Computed values

r2SCAN run on LiGaSi [F-43m, cubic] finished: volume = 16.5 Å³/atom; vs experiment: volume = 18.83 Å³/atom (diffraction)
r2SCAN+rVV10 run on W2MoTe4S2 [P3m1] finished: colour CIELAB (L*) = 70, colour CIELAB (a*) = 2, colour CIELAB (b*) = 0.00, colour CIELAB (C*) = 2
r2SCAN+rVV10 run on CrTeSe4 [P2/m, monoclinic] finished: elastic constant (C11) = 27.1 GPa, elastic constant (C12) = 19.3 GPa, elastic constant (C13) = 26.6 GPa, elastic constant (C22) = 105 GPa, elastic constant (C23) = 27.4 GPa, elastic constant (C33) = 122 GPa
r2SCAN+rVV10 shifted to the HSE06 gap run on Cs2NbI4Br2 [I4/mmm, tetragonal] finished: refractive index at 589 nm (across c) = 2.24, refractive index at 589 nm (along c) = 2.30
r2SCAN shifted to the HSE06 gap run on PaO(PO4) [C2/c, monoclinic] finished: refractive index at long wavelengths = 1.75, electronic permittivity = 3.07, refractive index at 589 nm = 1.78, birefringence at long wavelengths = 0.127, birefringence at 589 nm = 0.136, Abbe number = 40
r2SCAN run on Sr2SnSe3F2 [Pnma, orthorhombic] finished: elastic constant (C44) = 27.5 GPa, elastic constant (C55) = 20.4 GPa, elastic constant (C66) = 30.5 GPa
r2SCAN run on MgPd2In [Fm-3m] finished: states at the Fermi level = 0.35 per eV per atom
r2SCAN run on Sr3Mg2Pd4 [C2/m, monoclinic] finished: volume = 24.6 Å³/atom
r2SCAN+U run on Ba2CoRuO6 [I4/mmm, tetragonal] finished: states at the Fermi level per eV per atom of its element (Ba 5d) = 0.062, states at the Fermi level per eV per atom of its element (Co 3d) = 0.29, states at the Fermi level per eV per atom of its element (Ru 4d) = 1.18, states at the Fermi level per eV per atom of its element (O 2p) = 0.29
r2SCAN shifted to the HSE06 gap run on SrEu(CN2)Cl2 [Cm, monoclinic] finished: onset of direct absorption at 1 per μm = 3.41 eV, theoretical onset above band gap = 0.18 eV, onset of direct absorption at 10 per μm = 3.51 eV, direct absorption at 589 nm = 0.00 per μm, efficiency of an ideal solar cell 0.5 μm thick by direct absorption = 1.6 %
r2SCAN run on Fe4RhAu [F-43m] finished: net moment = 2.01 μB/atom
r2SCAN run on CaMgAu [P-62m, hexagonal] finished: unscreened plasma energy of free electrons = 4.41 eV, least unscreened plasma energy over polarisations = 4.19 eV, lowest plasmon = 9.24 eV, plasmonic quality −ε1/ε2 at 633 nm = 1.0, sunlight absorbed by an opaque piece = 26 %, daylight through a 10 nm film = 37 %
r2SCAN run on CuMnTe3 [P-1] finished: site moments (Cu) = -0.07 μB, site moments (Mn) = 3.68 μB
r2SCAN run on Ti6Co16Si7 [Fm-3m] finished: nearest neighbours (Co–Si) = 2.26 Å, nearest neighbours (Ti–Co) = 2.69 Å
r2SCAN run on NaLi2Bi [Fm-3m, cubic] finished: volume = 21.1 Å³/atom
r2SCAN+rVV10 run on ZnIn2Te2S2 [P1] finished: energy above hull = 46 meV/atom, cohesive energy = 3.21 eV/atom, density = 5.12 g/cm³, formation energy with spin-orbit coupling = -0.615 eV/atom